Computed values

When cubic perovskite KNbO3 (-2% biaxial strain in the (001) plane) is calculated with HSE06@PBE, the theoretical energy gap is 3.46 eV. We ran LDA on SrPd2As2 (I4/mmm) (at 8 GPa) and found that its theoretical energy gap is 0.00 eV. As measured, SrPd2As2 (ThCr2Si2 type, collapsed tetragonal, I4/mmm) at ambient pressure has a band gap of 0 eV (a metal, no gap). When Ag2Cu2Cl3Br (Pmm2, orthorhombic) is calculated with PBE, the theoretical energy gap is 0.00 eV. When Sb2Se2Te (R-3m, rhombohedral) (+2% biaxial strain in the (0001) plane) is calculated with r²SCAN+D4, the theoretical energy gap is 0.26 eV. We ran HSE06@PBE on ordered Ge1.5Si1.5N4 (C2, monoclinic) (+1.5% biaxial strain in the (010) plane) and found that its theoretical energy gap is 3.91 eV. We ran r²SCAN+D4 on In2GaN3 (indium gallium nitride) (Cm, monoclinic) (-2.4% uniaxial strain along [001]) and found that its theoretical energy gap is 0.42 eV. When RbAgO (rubidium silver oxide) (I4/mmm, tetragonal) is calculated with HSE06, the theoretical energy gap is 2.76 eV. When In2GaAsSb2 (Pmn21) (+1.2% uniaxial strain along [100]) is calculated with r2SCAN, the theoretical energy gap is 0.00 eV. When InAs (indium arsenide) (Immm, orthorhombic) (on the lattice of InSb) is calculated with revPBE, the theoretical energy gap is 0.00 eV. Experimentally, unstrained InAs (phase not stated) has a band gap of 0.36 eV (300 K, thermal band gap). When Ta4MoWCo2 (P4/mmm) (+2.25% biaxial strain in the (110) plane) is calculated with PBE, the theoretical energy gap is 0.00 eV. We ran revTPSS on La2TiBiO6 (lanthanum titanium bismuth oxide) (P4/mmm, tetragonal) and found that its theoretical energy gap is 0.00 eV. We ran TPSS on the Mn-Co-Pt-Ni compound MnCoPtNi (Pmm2, orthorhombic) (+1% biaxial strain in the (100) plane) and found that its theoretical energy gap is 0.00 eV. When Ga5Al3P4As4 (Cm, monoclinic) is calculated with HSE06, the theoretical energy gap is 2.03 eV. When alpha-Si3N4 (P31c) is calculated with mBJ, the theoretical energy gap is 6.03 eV. In the lab, Si3N4 (P31c) shows an optical gap of 5.6 eV (powder, diffuse reflectance edge). When Sr2NbInO6 (strontium niobium indium oxide) (Fm-3m, cubic) (at 1.5 GPa) is calculated with PBE, the theoretical energy gap is 3.67 eV. When TaNbNi6 (Pmm2) (-1.5% biaxial strain in the (100) plane) is calculated with PBE, the theoretical energy gap is 0.00 eV. We ran B3LYP on HfSnSSe3 (P3m1) and found that its theoretical energy gap is 1.38 eV. We ran LDA on Cd3ZnSe2Te2 (Cm) and found that its theoretical energy gap is 0.40 eV. When HfSSe (R3m, rhombohedral) is calculated with HSE06@PBE, the theoretical energy gap is 1.15 eV. When Mg3SeTe2 (P3m1, trigonal) is calculated with GW (G₀W₀@LDA), the theoretical energy gap is 3.00 eV. We ran HSE03 on tetragonal BaTiO3 (P4mm) and found that its theoretical energy gap is 2.99 eV. In experiments on BaTiO3 (P4mm), the band gap is 3.3 eV (tetragonal). We ran PBE0+D3(BJ)-ATM on YSc2In2N5 (yttrium scandium indium nitride) (P-1, triclinic) and found that its theoretical energy gap is 3.30 eV. We ran LDA on BaCoSO (Cmcm) (+2.25% uniaxial strain along [010]) and found that its theoretical energy gap is 0.00 eV. Experiment gives unstrained BaCoSO (Cmcm) a band gap of 1.3 eV (single crystal, 295 K, optical conductivity from reflectance). We ran PBEsol on LuTa3O9 (lutetium tantalum oxide) (P21/m, monoclinic) (-2.25% biaxial strain in the (100) plane, other dimensions held) and found that its theoretical energy gap is 3.60 eV. When HfZrTi2O8 (hafnium zirconium titanium oxide) (Imm2, orthorhombic) is calculated with PBEsol, the theoretical energy gap is 2.37 eV. When Zn6SeS2Te3 (P31m, trigonal) (+1.6% biaxial strain in the (0001) plane) is calculated with HSE06@PBE, the theoretical energy gap is 1.19 eV. We ran HSE06 on AlIn2Ga3As6 (aluminum indium gallium arsenide) (P31m, trigonal) and found that its theoretical energy gap is 0.92 eV. When Pb3ZrTi2O9 (lead zirconium titanium oxide) (Cmm2, orthorhombic) is calculated with HSE06, the theoretical energy gap is 3.34 eV. When CsKBrI (P4mm, tetragonal) (-2% biaxial strain in the (100) plane) is calculated with HSE06@PBE, the theoretical energy gap is 4.93 eV. When TiMoCo2Si2 (titanium molybdenum cobalt silicide) (Pmc21, orthorhombic) (at 16 GPa) is calculated with PBEsol, the theoretical energy gap is 0.00 eV. When PdP2 (palladium phosphide) (C2/c, monoclinic) is calculated with r2SCAN, the theoretical energy gap is 0.49 eV. Experimentally, it has a band gap of 0.65 eV. When Hf2TiNb2N5 (hafnium titanium niobium nitride) (Immm, orthorhombic) (+0.75% biaxial strain in the (010) plane) is calculated with PBEsol, the theoretical energy gap is 0.00 eV.